First-principles data

According to GFN1-xTB (tight binding), rhombohedral Ge7Si6C [#160] (at 12 GPa) has a density of states within about 0.4 eV of the Fermi level of 0.108 states/eV per atom.
At the DFT (LDA) level, Sr2RhCdN [P4/mmm] (-2% uniaxial strain along [001]) shows a theoretical band gap of 0.00 eV.
At the PET-OMat-S (machine-learned potential) level, trigonal ordered In0.5Al0.5As [#156] shows a formation energy of -0.32 eV per atom.
According to DFT (LDA), hexagonal Ti6GaSi [#187] has a theoretical band gap of 0.00 eV.
At the LMBJ level, monoclinic BaHfSb2O8 [#12] (-0.75% biaxial strain in the (001) plane) (remark: doubtful) shows a hole mass (harmonic mean over directions) of 5.657 m_e.
At the DFT-PBEsol level, orthorhombic Sc4SiPS2 [#66] shows a density of 3.484 g/cm³, a mean distance to the nearest neighbour of 2.613 Å, a lattice constant a of 7.424 Å, a lattice constant b of 10.50 Å and a lattice constant c of 7.411 Å.
According to DFT (r2SCAN), rhombohedral Ga4AlN2As3 [#160] (at 10 GPa) has a volume of 16.2 Å³ per atom.
At the BEEF-vdW level, tetragonal LuPd4 [#87] shows a volume of 17.3 Å³ per atom.
At the DFT (r2SCAN) level, GeSi2C3 [P3m1] shows a density of states within about 0.2 eV of the Fermi level of 0.232 states/eV per atom.
According to hybrid DFT (HSE06), triclinic C4H12I4N2 [#2] has a lowest optical phonon at the zone centre (negative if imaginary) of 25.47 cm⁻¹.
According to PET-OMat-S (machine-learned potential), MnCo4Ga3 [Pmmm] (remark: without LO-TO splitting) has a highest zone-center phonon of 279 cm⁻¹.
At the PBEsol+SOC level, Ag2FeCuP2O8 [P-4] shows a largest spin moment on one atom of 3.697 μB and a largest orbital moment on one atom, in size of 0.019 μB.
As measured, TiFe2Si (full Heusler L2_1, Fm-3m) has a band gap of 0.4 eV (film, 300 K, optical absorption). According to DFT-PBEsol, cubic TiFe2Si [#225] (on the lattice of TiFe2Ge) has a theoretical band gap of 0.29 eV.
According to hybrid DFT (HSE06), VGeO4 [I41md] has a largest spin moment on one atom of 0.876 μB.
At the DFT (LDA) level, tetragonal Sc5Ag4Sn [#123] (remark: doubtful: it includes the strain energy of another functional's geometry) shows a formation energy of -0.37 eV per atom.
In the lab, unstrained Nb3B4 (Immm) shows a volume of 10.97 Å³/atom (diffraction). According to DFT (r2SCAN), Nb3B4 [Immm] (+0.8% biaxial strain in the (010) plane) has a volume of 10.6 Å³ per atom.
At the DFT (r2SCAN) level, rhombohedral Hg7S6Te [#166] shows a density of states within about 0.4 eV of the Fermi level of 0.373 states/eV per atom.
According to DFT-PBEsol, monoclinic Ta2VWC3 [#8] has a density of states within about 0.2 eV of the Fermi level of 0.338 states/eV per atom.
At the DFT-PBEsol level, rhombohedral Pt3Cu2 [#166] shows a volume of 13.7 Å³ per atom.
At the DFT (LDA) level, rhombohedral Ru3Ir2Co2 [#166] (remark: doubtful: it includes the strain energy of another functional's geometry) shows a formation energy of 0.14 eV per atom.
According to WC, trigonal Na3LaAs2 [#164] has an onset of strong absorption (10 per μm) of 1.575 eV, a reflectance at 589 nm of 46.85 %, a refractive index at 589 nm of 3.567, an extinction coefficient at 589 nm of 2.447, a refractive index at 193 nm of 0.794 and an extinction coefficient at 193 nm of 1.739.
According to GFN1-xTB (tight binding), rhombohedral ordered In0.8Al0.2P0.8Sb0.2 [#160] (remark: without LO-TO splitting) has a highest zone-center phonon of 372 cm⁻¹.
According to DFT-PBEsol, hexagonal Mg3PN3 [#194] (on the lattice of Mg3BN3) has a mean distance to the nearest neighbour of 1.839 Å and a mean distance from the P site to its 2 nearest neighbours of 1.622 Å.
According to DFT-PBEsol, calcite-type InBO3 has an electron effective mass of 0.44 electron masses.